DFT results

formula; symmetry; case; experiment; theory; computed band gap Eg [eV]
B-Ta2O5; -; +1.5% uniaxial strain along [100]; unstrained Ta2O5 (Amm2): band gap 4.0 eV (powder, diffuse reflectance); CAM-B3LYP; 7.71
MnNi2Li; No. 225; on the lattice of MnPd2Li; -; MS-B86bl; 0.00
Ga7AlAs2Sb6; Pm; +1.6% biaxial strain in the (001) plane; -; r2SCAN; 0.00
Ni9ZnSb2; No. 123; -; -; HSE06; 0.00
Sc4CSb2; No. 139; -; -; HSE06; 0.00
Pd2Au2In3Sn; No. 25; on the lattice of Ni2Au2In3Sn; -; SOGGA; 0.00
CuAgB2Se4; I-4; +1.5% biaxial strain in the (001) plane; -; PBEsol; 1.55
MnN; No. 139; +2% biaxial strain in the (001) plane, other dimensions held; -; PBEsol+SOC; 0.00
Y2H2BrI3; No. 164; P-3m1 order with 5% unlike pairs; -; rev-vdW-DF2; 2.82
Mn3FeAl4; P4/mmm; -; -; PBEsol+DMFT; 0.00
V2FeNi3; P4/mmm; -; -; LDA; 0.00
Bi2TeO6; No. 64; -; -; HSE06; 2.78
NaLaZr2O6; R3; -0.75% uniaxial strain along [1-100]; -; revTPSS; 4.07
ZnSnAs2; No. 43; -; ZnSnAs2 (high-temperature): band gap 0.7 eV (298 K, approximate); r²SCAN0; 1.60
LaY2ScP4; No. 10; -; -; r2SCAN; 0.00
Co2Pd2Cu3; No. 44; on the lattice of Co2Pd2Ni3; -; HSE06; 0.00
Mg4IrPtAl2; No. 187; +1% biaxial strain in the (0001) plane; -; SCAN+rVV10; 0.00
Al2B4SbPAs4; No. 8; -; -; HSE06; 0.82
HgV2O6; No. 38; -; -; B3PW91; 3.09
PbIn2SnO6; No. 148; -; -; HSE06; 3.02
Ba2FePtO6; No. 225; +1.6% biaxial strain in the (110) plane, other dimensions held; -; PBEsol; 0.00
C2H8MgN2O4S2; No. 14; at 8 GPa; -; HSE06+D3; 4.94
NaCuIn2Se4; No. 121; on the lattice of AgCuIn2Se4; -; HSE06; 1.16
Ru2RhCo4Ni; P4/mmm; -; -; PBEsol; 0.00